| compound | space group | system | functional | remark | result | observed |
|---|---|---|---|---|---|---|
| orthorhombic AgCuIn2 | Pmm2, orthorhombic | at 8 GPa | DFT-PBEsol | - | average DOS within approximately ±0.2 eV of the Fermi level 0.258 states/eV per atom; average vF 9.606 10⁵ m/s | - |
| InTe | - | atomically thin sheet, on the lattice of InSe | WC | - | computed energy band gap 1.51 eV | - |
| trigonal AgGaOS | P3m1, trigonal | at 7.5 GPa | DFT-PBEsol | - | unit cell dimension a 3.220 Å; unit cell dimension c 6.705 Å; density 6.223 g/cc; avg. NN distance rNN 2.092 Å; shortest Ag–neighbor distance in the first coordination shell 2.262 Å; first-shell Ag bond distance (max.) 2.478 Å | - |
| cubic InS | Fm-3m, cubic | - | DFT-PBE | - | compression modulus 58 GPa | - |
| tetragonal ordered W0.75Mo0.25Ge0.75Si1.25 | P4mm, tetragonal | +1.2% biaxial strain in the (001) plane | PET-OMAD-S (machine-learned potential) | - | cell volume per atom 14.2 A^3/atom | - |
| trigonal I3NiO9 | P3, trigonal | - | PBE+U | - | heat of formation -0.80 eV atom⁻¹ | - |
| In4PAsSb2 | P3m1 | -1.5% biaxial strain in the (0001) plane | DFT-PBEsol | - | computed energy band gap 0.00 eV | - |
| monoclinic As2In4NP | Cm, monoclinic | - | PET-OMAD-S (machine-learned potential) | - | heat of formation -0.03 eV atom⁻¹ | - |
| stishovite (O2Si) | P42/mnm, tetragonal | +1.2% uniaxial strain along [110] | GW (G0W0@PBE) | - | computed lowest direct band-gap energy E_dir 7.665 eV | unstrained O2Si (P42/mnm): optical gap = 8.75 eV (single crystal, 290 K, optical absorption threshold) |
| tetragonal CuGaRu | I4mm, tetragonal | - | PET-OMAD-S (machine-learned potential) | without LO-TO splitting | highest-frequency Γ mode without LO–TO splitting 231 cm-1 | - |
| trigonal ordered MoSe1.5Te0.5 | P3m1, trigonal | - | DFT (LDA) | - | computed energy band gap 0.54 eV | MoSe1.5Te0.5 (alloy, P63/mmc): optical gap = 1.42 eV (1 layer, photoluminescence peak) |
| orthorhombic Al6Ru3Ti | Amm2, orthorhombic | +2% biaxial strain in the (010) plane | DFT (r2SCAN) | - | cell volume per atom 14.5 A^3/atom | - |